Task: estimate the HSE06 result for SnGa$_{4}$S$_{7}$ (Pc) (+2% biaxial strain in the (001) plane).
Answer: theoretical band gap 3.04 eV
Experimentally, unstrained SnGa4S7 (Pc) has a band gap of 3.1 eV.

Task: estimate the BEEF-vdW result for Rh$_{5}$Co (P$\bar{3}$m1) (-0.5% biaxial strain in the (0001) plane).
Answer: theoretical band gap 0.00 eV

Task: estimate the HSE06 result for orthorhombic calcium zirconate (Pnma) (+0.8% uniaxial strain along [010]).
Answer: theoretical band gap 5.60 eV

Task: estimate the r2SCAN+D3(BJ) result for Pb4H6Cl10Si4 (P-1) (at 3 GPa).
Answer: theoretical band gap 1.92 eV